First-principles data

tetragonal La₄In₂O (space group I4/mmm, #139) by MACE-MPA-0 (machine-learned potential) (remark: without LO-TO splitting) → maximum zone-center phonon frequency (no LO-TO splitting) 254 cm⁻¹
triclinic C₁₆H₁₂N₈Te₂ (space group P-1, #2) by rVV10 (remark: without LO-TO splitting) → maximum zone-center phonon frequency (no LO-TO splitting) 3136 cm⁻¹
CO2 (space group Cmce) by optB86b-vdW (remark: without LO-TO splitting) → maximum zone-center phonon frequency (no LO-TO splitting) 2348 cm⁻¹; vs expt.: CO2 (alpha-CO2 (cubic), Pa-3): highest zone-centre phonon = 2344 cm⁻¹ (film, 65 K, infrared transmission spectroscopy)
HfTiIr6 (space group Fm-3m) by SevenNet-0 (machine-learned potential) (remark: without LO-TO splitting) → maximum zone-center phonon frequency (no LO-TO splitting) 150 cm⁻¹
tetragonal LaBaO₂Br (space group I4mm, #107) by SevenNet-l3i5+D3(BJ) (machine-learned potential) (remark: without LO-TO splitting) → maximum zone-center phonon frequency (no LO-TO splitting) 416 cm⁻¹
tetragonal Zn₂HgS₂Te (space group I-4m2, #119) by Stillinger-Weber (force field) (remark: without LO-TO splitting) → maximum zone-center phonon frequency (no LO-TO splitting) 423 cm⁻¹
hexagonal TaW₄TiN₆ (space group P-6m2, #187) by MACE-MPA-0 (machine-learned potential) (remark: without LO-TO splitting) → maximum zone-center phonon frequency (no LO-TO splitting) 514 cm⁻¹
orthorhombic CH₄N₂O (space group P2₁2₁2, #18), under 2 GPa pressure by r2SCAN+D3(BJ) (remark: without LO-TO splitting) → maximum zone-center phonon frequency (no LO-TO splitting) 3598 cm⁻¹
Rb3O4F (space group I4/mmm) by SevenNet-0 (machine-learned potential) (remark: without LO-TO splitting) → maximum zone-center phonon frequency (no LO-TO splitting) 1156 cm⁻¹
ordered GeSe₀.₅Te₀.₅, 2D sheet by PET-OMAD-S (machine-learned potential) (remark: without LO-TO splitting) → maximum zone-center phonon frequency (no LO-TO splitting) 218 cm⁻¹
monoclinic VNi₂Te₆ (space group C2/m, #12) by rVV10 (remark: without LO-TO splitting) → maximum zone-center phonon frequency (no LO-TO splitting) 218 cm⁻¹
trigonal Sn₆CO₂ (space group P-31m, #162) by PET-MAD-S 1.6 (machine-learned potential) (remark: doubtful: it relaxed to a cell whose proportions differ from the given one's by over 8%; without LO-TO splitting) → maximum zone-center phonon frequency (no LO-TO splitting) 258 cm⁻¹
rhombohedral ordered Cd₀.₆Zn₀.₄S₀.₂Se₀.₈ (space group R3m, #160) by MACE-MPA-0 (machine-learned potential) (remark: without LO-TO splitting) → maximum zone-center phonon frequency (no LO-TO splitting) 266 cm⁻¹
monoclinic C₂H₃AuClN (space group P2₁/m, #11), under 1.5 GPa pressure by r2SCAN+D3(BJ) (remark: without LO-TO splitting) → maximum zone-center phonon frequency (no LO-TO splitting) 3126 cm⁻¹
tetragonal Mn₂Ti₂CSi₂ (space group I4/mmm, #139) by GGA-PBEsol (remark: without LO-TO splitting) → maximum zone-center phonon frequency (no LO-TO splitting) 776 cm⁻¹
C7H4NiO2S7 (space group C2/c), at 2 GPa by MACE-MPA-0+D3(BJ) (machine-learned potential) (remark: without LO-TO splitting) → maximum zone-center phonon frequency (no LO-TO splitting) 3137 cm⁻¹
monoclinic Zn₂Ti₂SnO₈ (space group C2/m, #12) by SevenNet-0 (machine-learned potential) (remark: without LO-TO splitting) → maximum zone-center phonon frequency (no LO-TO splitting) 658 cm⁻¹
cubic MoNi₃ (space group Pm-3n, #223) by GGA-PBEsol (remark: without LO-TO splitting) → maximum zone-center phonon frequency (no LO-TO splitting) 406 cm⁻¹
Ga4AlAs5 (space group I-4), +1.5% biaxial strain in the (001) plane by DFT-LDA (remark: without LO-TO splitting) → maximum zone-center phonon frequency (no LO-TO splitting) 346 cm⁻¹
Ba2PdS (space group R-3m) by GGA-PBEsol (remark: without LO-TO splitting) → maximum zone-center phonon frequency (no LO-TO splitting) 173 cm⁻¹
cubic TiRu (space group Pm-3m, #221), at the lattice parameters of TiCo by MACE-MPA-0 (machine-learned potential) (remark: without LO-TO splitting) → maximum zone-center phonon frequency (no LO-TO splitting) 258 cm⁻¹
tetragonal SrRh₂SiGe (space group P4/nmm, #129) by HISS (remark: without LO-TO splitting) → maximum zone-center phonon frequency (no LO-TO splitting) 387 cm⁻¹
KZnBi (space group P4/nmm) by optB88-vdW (remark: without LO-TO splitting) → maximum zone-center phonon frequency (no LO-TO splitting) 134 cm⁻¹
monoclinic lanthanum hafnium oxide (space group P2₁, #4), at the lattice parameters of La₂Ti₂O₇ by r²SCAN (remark: without LO-TO splitting) → maximum zone-center phonon frequency (no LO-TO splitting) 866 cm⁻¹; vs expt.: unstrained La2Hf2O7 (pyrochlore, Fd-3m): highest zone-centre phonon = 755 cm⁻¹ (powder, highest Raman-active mode, F2g, Raman spectroscopy)
triclinic C₂₀H₁₀N₄S₂ (space group P-1, #2) by r2SCAN+D3(BJ) (remark: without LO-TO splitting) → maximum zone-center phonon frequency (no LO-TO splitting) 3320 cm⁻¹
MgPb3Se4 (space group P-43m) by GGA-PBEsol (remark: without LO-TO splitting) → maximum zone-center phonon frequency (no LO-TO splitting) 230 cm⁻¹
alpha-NbO2 (space group I41/a), +3.6% shear strain between [001] and [110] by GGA-PBEsol (remark: without LO-TO splitting) → maximum zone-center phonon frequency (no LO-TO splitting) 746 cm⁻¹
monoclinic Zn₃SbI₃ (space group Pm, #6) by SG4 (remark: without LO-TO splitting) → maximum zone-center phonon frequency (no LO-TO splitting) 246 cm⁻¹
trigonal Ni₅AgIn₉ (space group P31m, #157) by MACE-MPA-0 (machine-learned potential) (remark: without LO-TO splitting) → maximum zone-center phonon frequency (no LO-TO splitting) 213 cm⁻¹
monoclinic ordered Zn₀.₅Hg₀.₅Se (space group P2₁/m, #11) by rev-vdW-DF2 (remark: without LO-TO splitting) → maximum zone-center phonon frequency (no LO-TO splitting) 237 cm⁻¹
hexagonal MgSc₂HfO₆ (space group P-6m2, #187) by SevenNet-l3i5 (machine-learned potential) (remark: without LO-TO splitting) → maximum zone-center phonon frequency (no LO-TO splitting) 713 cm⁻¹
Mg2Hf4CN (space group P-3m1) by PET-OMAD-S (machine-learned potential) (remark: without LO-TO splitting) → maximum zone-center phonon frequency (no LO-TO splitting) 622 cm⁻¹